{"formula": "HfTlAlP2", "sg": "P-4m2", "xc": "DFT-PBEsol", "density of states within about 0.2 eV of the Fermi level [states/eV per atom]": 0.747, "elastic constant C11 [GPa]": 40.36, "elastic constant C12 [GPa]": 47.76, "elastic constant C13 [GPa]": 17.73, "elastic constant C33 [GPa]": 47.50, "elastic constant C44 [GPa]": -0.89}
{"formula": "niobium germanide Nb5Ge3", "sg": "I4/mcm", "xc": "MACE-MPA-0 (machine-learned potential)", "volume [Å³ per atom]": 17}
{"formula": "hafnium titanium zirconium oxide HfTiZr2O8", "sg": "C222", "xc": "DFT-PBE", "theoretical smallest direct gap [eV]": 2.984}
{"formula": "delafossite CuInO2", "sg": "R-3m", "case": "under biaxial strain of +0.8% in the (10-10) plane", "xc": "DFT-PBE", "strain normal to the (10-10) plane [%]": -0.782}
{"formula": "ZrGeO4", "sg": "R-3m", "case": "+2.4% shear deformation between [1-100] and [0001]", "xc": "DFT-PBEsol", "energy relative to the unstrained cell [meV/atom]": 0.677, "shear stress [GPa]": 0.357}
{"formula": "MoWSSe3", "sg": "P3m1", "case": "+3% uniaxial strain along [0001], other dimensions held", "xc": "rev-vdW-DF2", "theoretical smallest direct gap [eV]": 0.966}
{"formula": "W4S3Se5", "sg": "P3m1", "xc": "DFT (LDA)", "theoretical band gap [eV]": 0.7}
{"formula": "gallium aluminum nitride GaAlN2", "sg": "P3m1", "case": "under biaxial strain of -1% in the (0001) plane", "xc": "HSE06@PBE", "theoretical smallest direct gap [eV]": 4.258}
{"formula": "Zn2SiO4-II", "case": "under biaxial strain of +1.5% in the (001) plane", "xc": "rigid-ion Morse (force field)", "volume [Å³ per atom]": 11, "experiment": "unstrained Zn2SiO4 (R-3): volume = 12.42 Å³/atom (diffraction)"}
{"formula": "intermetallic PdNi3", "sg": "Cmmm", "xc": "LAK", "net magnetic moment [μB per atom]": 0.7, "experiment": "Ni0.75Pd0.25 (alloy, Fm-3m): saturation moment per atom = 0.59 μB"}
{"formula": "Heusler Co2MnGa", "sg": "Fm-3m", "xc": "DFT-PBEsol", "density [g/cm³]": 8.904, "mean distance to the nearest neighbour [Å]": 2.449, "lattice constant a [Å]": 5.656, "mean distance from the Co site to its 8 nearest neighbours [Å]": 2.449, "experiment": "a = 5.77 Å (L21 full Heusler, 300 K, powder XRD)"}
{"formula": "nickel tin phosphide NiSn3P4", "sg": "I-42m", "xc": "DFT-PBEsol", "density [g/cm³]": 4.941, "mean distance to the nearest neighbour [Å]": 2.310, "lattice constant a [Å]": 5.650, "lattice constant c [Å]": 11.34, "mean distance from the Sn site to its 4 nearest neighbours [Å]": 2.561}
{"formula": "Lu3Co6Ga2", "sg": "Im-3m", "xc": "DFT-PBE", "largest spin moment on one atom [μB]": 0.910}
{"formula": "Ge2Si3", "sg": "R-3m", "case": "under biaxial strain of +4.5% in the (11-20) plane", "xc": "DFT (LDA)", "theoretical band gap [eV]": 0.0}
{"formula": "TlGaSSe", "sg": "P-6m2", "case": "+2% uniaxial deformation along [11-20]", "xc": "rVV10", "energy relative to the unstrained cell [meV/atom]": 1.851, "uniaxial stress, positive in tension [GPa]": 0.957}
{"formula": "α-SnSe", "sg": "Pnma", "xc": "rev-vdW-DF2", "lattice constant a [Å]": 11.68, "lattice constant b [Å]": 4.208, "lattice constant c [Å]": 4.434, "density [g/cm³]": 6.027, "mean distance to the nearest neighbour [Å]": 2.778, "shortest distance from Se to its first shell of neighbours [Å]": 2.778, "experiment": "a = 11.515, b = 4.159, c = 4.451 Å (on the paper's own axes), density = 6.18 g/cm³ (theoretical (fully dense) density)"}
{"formula": "lead strontium zirconium oxide PbSrZr2O6", "sg": "Amm2", "xc": "DFT-PBEsol", "volume [Å³ per atom]": 14}
{"formula": "intermetallic PtCuAl", "sg": "P3m1", "case": "9 GPa", "xc": "MACE-MPA-0 (machine-learned potential)", "volume [Å³ per atom]": 14}
{"formula": "intermetallic LiMg2Pt", "sg": "Fm-3m", "case": "(111)-plane biaxial strain: +2%, cell clamped out of plane", "xc": "DFT-PBE", "mean distance to the nearest neighbour [Å]": 2.781, "shortest distance from Li to its first shell of neighbours [Å]": 2.783, "longest distance from Li to its first shell of neighbours [Å]": 2.831}
{"formula": "zirconium titanium oxide ZrTiO4", "sg": "Pmn21", "case": "(001)-plane biaxial strain: +2%, cell clamped out of plane", "xc": "DFT-PBEsol", "energy relative to the unstrained cell [meV/atom]": 11.38, "mean in-plane stress, positive in tension [GPa]": 4.962}
{"formula": "molybdenum iridium oxide MoIrO6", "sg": "P4/mmm", "case": "5 GPa", "xc": "PET-OMat-S (machine-learned potential)", "volume [Å³ per atom]": 13}
{"formula": "Ba2AuGaH8", "sg": "P4mm", "xc": "rev-vdW-DF2", "density of states within about 0.4 eV of the Fermi level [states/eV per atom]": 0.102}
{"formula": "magnesium zinc selenide Mg6ZnSe7", "sg": "R-3m", "xc": "MACE-MPA-0 (machine-learned potential)", "lowest optical phonon at the zone centre (negative if imaginary) [cm⁻¹]": 37.03}
{"formula": "lanthanum yttrium aluminum oxide LaYAl2O6", "sg": "P4/mmm", "xc": "MACE-MPA-0+D3(BJ) (machine-learned potential)", "volume [Å³ per atom]": 10}